We ran DFT (PBEsol) on MgFeCr4O8 (space group Imm2, #44) and found that its maximum site-projected spin moment is 3.132 Bohr magnetons.
We ran DFT (PBEsol) on CsNdTe2 (space group R-3m, #166) (remark: not the ground state) and found that its density of states N(E) averaged over approximately EF ± 0.2 eV is 1.691 states/eV per atom, its average electron speed at the Fermi level is 0.525 10⁵ m/s, its DOS spin polarization near EF is 99.77 % and its maximum site-projected spin moment is 2.988 Bohr magnetons.
We ran DFT (PBE) on Cs2AgBiCl6 double perovskite (space group Fm-3m) and found that its average volume per atom is 32.8 Å³ per atom. As measured, it has a volume of 31.43 Å³/atom (293 K, diffraction).
We ran PET-MAD-S 1.6 (machine-learned potential) on ScAlN2 (space group P4/mmm) and found that its average volume per atom is 10.0 Å³ per atom.
When disilicon dinitride oxide (Si2N2O) (space group Cmc2_1, #36) (+2.4% (010) biaxial strain) is calculated with DFT (PBE), the electron effective mass m* is 0.45 m0.
When Zr2PtNiSn2 (space group R3m, #160) is calculated with MACE-MPA-0 (machine-learned potential), the B0 is 134 GPa.
When Cd3SeTe2 (space group Cm, #8) (+1% uniaxial strain parallel to [001]) is calculated with DFT (PBEsol), the length of lattice vector a is 14.88 angstrom, the lattice parameter b is 4.487 angstrom, the unit-cell parameter c is 12.80 angstrom, the volumetric mass density is 5.777 g cm⁻³, the average nearest-neighbor distance ⟨dNN⟩ is 2.726 angstrom and the shortest Se–X distance (X in the first shell) is 2.644 angstrom.
When Li2HOCl (space group Pnma, #62) (-1.2% (001) biaxial strain) is calculated with PET-OMAD-S (machine-learned potential), the average volume per atom is 14.3 Å³ per atom.
When rutile titania is calculated with DFT (PBE), the formation energy per atom is -3.01 eV atom⁻¹. Experiment gives it a formation enthalpy of -945 kJ/mol, or -3.26 eV/atom (rutile, 298 K).
We ran MACE-MPA-0 (machine-learned potential) on AuAgMg2 (space group Fm-3m) and found that its G_Hill is 26.22 GPa, its E_Hill is 69.47 GPa, its elastic stiffness c11 is 81.27 GPa, its elastic stiffness c12 is 58.53 GPa, its elastic stiffness c44 is 45.38 GPa and its Poisson's ratio νH in the Hill approximation is 0.325.
When Hf2Cr3CN4 (space group R-3m, #166) is calculated with DFT (r2SCAN), the average volume per atom is 10.3 Å³ per atom.
When Sn2Zn3SeTe4 (space group Cm, #8) is calculated with PET-MAD-S 1.6 (machine-learned potential), the G_Hill is 10.52 GPa and the E_Hill is 26.31 GPa.
When zinc germanium dinitride (ZnGeN2) (space group P3m1, #156) is calculated with DFT (PBEsol), the B0 is 161 GPa.
We ran DFT (PBE) on ordered In0.5Ga0.5N (space group Cm, #8) (-1.6% uniaxial strain parallel to [100]) and found that its electron effective mass m* is 0.05 m0.
We ran MACE-MPA-0 (machine-learned potential) on K2MgGeO4 (space group F-43m, #216) (remark: without LO-TO splitting) and found that its top zone-centre optical mode is 868 cm-1.
When SrSnO2 (space group P4mm) is calculated with DFT (PBEsol) (remark: doubtful), the reciprocal of the direction-averaged inverse hole effective mass is 0.658 m0.
When Sc2InN3 (space group P-3m1, #164) (+1.2% (0001) biaxial strain) is calculated with PET-MAD-S 1.6 (machine-learned potential), the strain energy per atom is 4.672 meV/atom and the average in-plane stress (tensile positive) is 5.223 GPa.
We ran DFT (LDA) on B2NP (space group P3m1, #156) (+1% uniaxial strain parallel to [1-100]) and found that its lowest optical-branch frequency at the BZ center (negative for an imaginary mode) is 267.9 cm-1.
When B2AsSb (space group P-4m2) (-1% biaxial strain in the (001) plane) is calculated with DFT (PBE), the (001) out-of-plane strain is 0.527 %.
When FeTeS (space group Pmn2_1, #31) ([001]–[100] shear strain: +6.75%) is calculated with hybrid DFT (HSE06), the theoretical minimum direct band gap is 1.398 eV.
When VSn2S3Se3 (space group P3m1, #156) is calculated with DFT (LDA) (remark: doubtful: it includes the strain energy of another functional's geometry), the formation energy per atom is -0.49 eV atom⁻¹.
We ran PET-OMat-S (machine-learned potential) on Hf3CN2 (space group Cmmm, #65) and found that its formation energy per atom is -1.59 eV atom⁻¹.
When MnFeTi4O8 (space group F-43m, #216) is calculated with DFT (PBEsol), the average volume per atom is 10.7 Å³ per atom.
When Hf8C5 (space group R-3m, #166) (-1% (0001) biaxial strain) is calculated with revTPSS, the density of states N(E) averaged over approximately EF ± 0.4 eV is 0.402 states/eV per atom.